Computed values

Zr2CaSrO6 in I-42m, no. 121, uniaxially strained by -2% along [001]
functional: rigid-ion Morse (force field)
strain energy per atom: 7.754 meV/atom
uniaxial stress (+ tensile, − compressive): -9.396 GPa

GeZr2O6 in P-3m1
functional: MACE-MPA-0 (machine-learned potential)
softest optical mode frequency at q = 0 (negative if unstable): -128.2 cm^-1

NiIrGeSi in Pm, no. 6
functional: PBEsol
shortest Ge–X distance (X in the first shell): 2.359 Å
distance from germanium to the furthest atom in its first coordination sphere: 2.795 Å

cubic perovskite lead zirconium oxide
functional: PBE
remark: doubtful: it includes the strain energy of another functional's geometry
heat of formation: -2.43 eV per atom

zirconium germanate in P-421m, no. 113
functional: PBEsol
remark: doubtful: it includes the strain energy of another functional's geometry
heat of formation: -2.53 eV per atom

AlMnLa2O6 in C2/m, no. 12
functional: PBEsol
⟨d⟩ from the Mn site to its 6 NNs: 1.987 Å

Lu2Ga2P2SbAs in Pmm2
functional: PBE
density: 5.535 g/cm3
mean nearest-neighbour distance: 2.546 Å
lattice parameter a: 4.122 Å
b-axis length: 4.318 Å
c-axis lattice parameter: 12.61 Å
⟨d⟩ from the Lu site to its 4 NNs: 2.747 Å

NbHfN2 in P4/mmm, no. 123, +2% [100] uniaxial strain, lateral dimensions fixed
functional: PBEsol
mean nearest-neighbour distance: 2.220 Å
shortest Hf–X distance (X in the first shell): 2.220 Å
distance from hafnium to the furthest atom in its first coordination sphere: 2.239 Å

cubic SrF2 in Fm-3m, at 4 GPa
functional: PBE+D4
softest optical mode frequency at q = 0 (negative if unstable): 235.6 cm^-1
direction-averaged optical dielectric constant: 2.265
measured: SrF2 (Fm-3m): electronic permittivity 2.07 (on a single crystal)

platinum silicide in P213, no. 198
functional: PBE
volume per atom: 15.3 A^3/atom
measured: PtSi (Pnma): volume 14.95 Å³/atom (diffraction)

WTiSe2 in P-3m1, no. 164
functional: PBE
DOS within ~0.2 eV of EF: 0.742 states/eV per atom
average Fermi velocity: 3.824 10⁵ m/s

NaKBr2 in P-3m1, no. 164
functional: PET-OMAD-S (machine-learned potential)
heat of formation: -1.72 eV per atom

Nb5As6 in P63/mcm, no. 193
functional: PET-OMat-S (machine-learned potential)
G_VRH: 44.33 GPa
Young's modulus (Voigt–Reuss–Hill average): 114.1 GPa
c11: 144.2 GPa
c12: 68.21 GPa
c13: 67.87 GPa
c33: 113.7 GPa

MgHgZn2S4 in P3m1
functional: PBE
electron effective mass: 0.15 m0

TiTaSi2 in P21/m, no. 11
functional: MACE-MPA-0 (machine-learned potential)
volume per atom: 15.0 A^3/atom

boron nitride in Fmm2, no. 42, (010) in-plane biaxial strain of +1.5%
functional: r2SCAN+rVV10
softest optical mode frequency at q = 0 (negative if unstable): 770.5 cm^-1

Pt in Fm-3m
functional: LDA
c44: 79.85 GPa
measured: C44 76.5 GPa (single crystal, 300 K)

Ni3Zr in Pm-3m, no. 221
functional: AM05
calculated energy gap: 0.00 eV

NiIrSi2 in Pmm2, no. 25, (001) in-plane biaxial strain of +2%
functional: PBE
calculated energy gap: 0.00 eV

InScN2 in P3m1, no. 156, in the ScGaN2 lattice
functional: PBE
remark: without LO-TO splitting
ω_max(Γ): 650 cm^-1

CrLaGe3 in P63/mmc, no. 194, FM ordering
functional: PBE
DOS within ~0.2 eV of EF: 0.399 states/eV per atom
spin polarization ratio near the Fermi energy: -40.35 %
largest local magnetic moment (spin contribution): 1.535 Bohr magnetons
measured: CrLaGe3 (P63/mmc): ordered moment 1.22 μB (for Cr, by neutron diffraction)

cubic barium titanium oxide, uniaxially strained by +1% along [001]
functional: LDA
strain energy per atom: 0.958 meV/atom
uniaxial stress (+ tensile, − compressive): 2.704 GPa

gold
functional: r2SCAN
compression modulus: 154 GPa
measured: bulk modulus 167 GPa (fcc, ultrasonic)

BaFCl in P4/nmm, -0.5% biaxial strain in the (100) plane
functional: PBEsol
static dielectric constant κ: 8.8